Benchmark for 1:2 ordered perovskite Ba3CoNb2O9

### Lattice constant a
| source | value | notes |
|---|---|---|
| r2SCAN meta-GGA | 5.765 Å | calculated |
| DFT (PBEsol) | 5.718 Å | calculated |
| expt. | 5.771 Å | 0.244 K, neutron powder diffraction |

### Highest zone-center phonon (calculated without LO-TO splitting)
| source | value | notes |
|---|---|---|
| PET-OMat-S (machine-learned potential) | 738.7 cm⁻¹ | calculated |
| r²SCAN+U | 785 cm⁻¹ | calculated |
| expt. | 780 cm⁻¹ | polycrystal, Raman |

### Net moment
| source | value | notes |
|---|---|---|
| GAM | 0.2 μB/atom | calculated |
| AM05 | 0.2 μB/atom | calculated |
| v2-sregTM | 0.2 μB/atom | calculated |
| r²SCAN+U | 0 μB/atom | calculated |
| r2SCAN meta-GGA | 0 μB/atom | calculated |
| DFT (PBEsol) | 0.2 μB/atom | calculated |
| HSE06 hybrid DFT | 0.2 μB/atom | calculated |
| DFT-LDA | 0.2 μB/atom | calculated |
| expt. | 0.14 μB | saturation moment per atom, powder, in a saturating field, 0.64 K, high-field VSM |
| expt. | 0.1 μB | saturation moment per atom, powder, in a saturating field, 0.5 K, SQUID magnetometry |

### Static dielectric constant
| source | value | notes |
|---|---|---|
| r²SCAN+U and HSE06 | 38.4 | calculated |
| expt. | 32 | polycrystal, microwave permittivity |
| expt. | 31 | microwave measurement |

### Lattice constant c
| source | value | notes |
|---|---|---|
| r2SCAN meta-GGA | 7.081 Å | calculated |
| DFT (PBEsol) | 7.023 Å | calculated |
| expt. | 7.081 Å | 0.244 K, neutron powder diffraction |